Cd₂SnTe₂Se₂ in P2, #3, 6 GPa by r²SCAN → calculated minimum direct band gap 0.549 eV
CsTiO₆Br in P312, #149 by HSE06 → calculated minimum direct band gap 2.885 eV
Cu₃VSe₃Te in R3m, #160 by MS2 → calculated minimum direct band gap 1.280 eV
K₂AuH₅ in I4mm, #107 by HISS → calculated minimum direct band gap 2.919 eV
CaSnSe₃ in Pnma, #62 by PBEsol → calculated minimum direct band gap 0.315 eV
ordered Hg₀.₂₅Cd₀.₇₅Se₀.₂₅Te₀.₇₅ in R3m, #160 by CAM-B3LYP → calculated minimum direct band gap 2.733 eV
InAl3P2SbAs in Amm2, at 6 GPa by HSE06 → calculated minimum direct band gap 0.650 eV
K4ZnSb2 in R-3m by WC → calculated minimum direct band gap 0.927 eV
Pb₃Sn₃SeS₅ in Cm, #8, +1.5% biaxial strain parallel to (100), zero out-of-plane strain by HSE06 → calculated minimum direct band gap 1.485 eV, strain energy per atom 2.541 meV/atom, avg. in-plane stress (+ = tension) 0.925 GPa
ScCdAlO₄ in R3m, #160 by MVS → calculated minimum direct band gap 2.901 eV
TlVF6 in R-3m, on the lattice of TlTaF6 by HSE06 → calculated minimum direct band gap 4.295 eV
CdZn2Te3 in Cc by HSE06 → calculated minimum direct band gap 1.955 eV
Sc₂InN₃ in P3̄m1, #164, 2 GPa by GW (G₀W₀@PBE) → calculated minimum direct band gap 3.230 eV
Hf₂TiSiC₄ in P3m1, #156, 8 GPa by PBE0 → calculated minimum direct band gap 2.438 eV
SO₃ in P2₁/c, #14, shear strain of +1.5% between the [001] and [010] directions by DD-RSH-CAM → calculated minimum direct band gap 11.01 eV
Li₂Mg₂TlGaO₆ in C2, #5, under biaxial strain of +1.5% in the (001) plane by r2SCAN+D3(BJ) → calculated minimum direct band gap 2.591 eV
Na2LiIrBr6 in P-3m1 by rSCAN → calculated minimum direct band gap 2.112 eV
MgZn₂O₃ in Imm2, #44 by r²SCAN → calculated minimum direct band gap 1.981 eV; vs lab value: MgZn2O3 (alloy, P63mc): band gap 3.99 eV (film, optical transmission)
InAlP2 in P-4m2 by PBEsol → calculated minimum direct band gap 1.330 eV; vs lab value: Al0.5In0.5P (alloy, F-43m): smallest direct gap 2.69 eV (film, 5 K)
ordered CsSnBr₀.₅Cl₂.₅ in Cm, #8 by GW (G₀W₀@HSE06) → calculated minimum direct band gap 4.774 eV
ordered Mg₀.₅Zn₀.₅S in I4̄2d, #122, 1 GPa by HSE06 → calculated minimum direct band gap 4.006 eV
α-CdP₂ by evGW0@r2SCAN → calculated minimum direct band gap 2.509 eV; vs lab value: CdP2 (P43212): band gap 2.02 eV (single crystal, 293 K)
HP3-SiS₂, ε_[110] = +1.5%, uniaxial by TASK → calculated minimum direct band gap 4.510 eV
alpha-Li₂O by r2SCAN+D3(BJ) → calculated minimum direct band gap 6.446 eV
Cs₂AgCl₇ in I4/mmm, #139, ε_[001] = +1.6%, uniaxial by HSE06 → calculated minimum direct band gap 1.847 eV
ordered CdS₀.₆Se₀.₄ in I4̄m2, #119, ε_[001] = -2%, uniaxial by HSE06 → calculated minimum direct band gap 1.784 eV, strain energy per atom 0.920 meV/atom, stress along the uniaxial loading direction (positive for tension) -0.530 GPa
Al2InGa2As5 in Cm by HSE06 → calculated minimum direct band gap 1.530 eV
ordered MgZn₀.₅Cd₀.₅PtO₄ in Imm2, #44, ε_[010] = -0.5%, uniaxial by HSE06 → calculated minimum direct band gap 2.701 eV
La4N2S3 in C2/c, +3% uniaxial strain along [010], other dimensions held by TASK → calculated minimum direct band gap 2.924 eV
AuRhO₂ in P6₃/mmc, #194 by LDA → calculated minimum direct band gap 0.933 eV
Li₂BaP₂ in I4/mmm, #139 by HSE06 → calculated minimum direct band gap 0.913 eV
Li₂NbSbO₆ in R3̄, #148 by HSE06 → calculated minimum direct band gap 5.085 eV